Calculated properties

Q: What does PET-OMAD-S (machine-learned potential) give for ZrWSi$_2$ (space group Pmmm, no. 47)?
A: The ΔH$_f$ is -0.22 eV/atom.

Q: What does DFT (PBEsol) give for C54 titanium disilicide (ε_[010] = +1%, uniaxial)?
A: The cell volume per atom is 14.0 Å3/atom.
Experiment gives unstrained TiSi2 (Fddd) a volume of 14.14 Å³/atom (diffraction).

Task: estimate the rigid-ion Morse (force field) result for Ba2SrZr3O9 (space group Cmmm).
Answer: cell volume per atom 14.6 Å3/atom

Q: What does DFT-LDA give for ordered Hf$_{0.5}$Zr$_{0.5}$I$_4$ (space group P2, no. 3)?
A: The ΔH$_f$ is -1.45 eV/atom.

Task: estimate the DFT (PBE) result for PtNi4CuAl6 (space group Pm).
Answer: near-Fermi-level density of states (DOS, window half-width ≈ 0.4 eV) 0.328 states/eV per atom

Q: What does MACE-MPA-0 (machine-learned potential) give for SnSi$_2$O$_6$ (space group C222, no. 21) (biaxial ε$_∥$ = +3%, (100) plane)?
A: The E$_{strained}$ − E$_{unstrained}$ is 11.43 meV per atom and the mean in-plane normal stress in the tension-positive convention is 3.634 GPa.

Task: estimate the GFN1-xTB (tight binding) result for ordered Sn$_{0.2}$Si$_{0.8}$C (space group P3m1, no. 156) (remark: without LO-TO splitting).
Answer: highest Γ-point phonon frequency 876 cm^-1

Task: estimate the MACE-MPA-0 (machine-learned potential) result for Hg$_3$SeTe$_2$ (space group Imm2, no. 44).
Answer: cell volume per atom 35.0 Å3/atom

Q: What does RPBE+D3 give for tin dioxide (space group P6$_2$22, no. 180) (remark: doubtful)?
A: The hole eff. mass (directional harmonic avg.) is 6.615 m₀.

Q: What does CHGNet 0.3.0 (machine-learned potential) give for VRuO$_4$ (space group Cmmm, no. 65) (biaxial ε$_∥$ = -1%, (001) plane) (remark: doubtful: it relaxed to a cell whose proportions differ from the given one's by over 8%)?
A: The E$_{strained}$ − E$_{unstrained}$ is 1.432 meV per atom and the mean in-plane normal stress in the tension-positive convention is -2.210 GPa.

Q: What does DFT (PBEsol) give for ordered Sn$_{0.1}$Si$_{0.4}$Ge$_{0.5}$ (space group R3m, no. 160)?
A: The a-axis length is 3.991 Å, the cell length c is 49.08 Å, the crystal density is 4.372 g/cm³ and the average nearest-neighbor distance is 2.414 Å.

Q: What does DFT (PBE) give for scandium tantalate (space group Cmmm, no. 65)?
A: The maximum first-shell bond length around oxygen is 2.179 Å.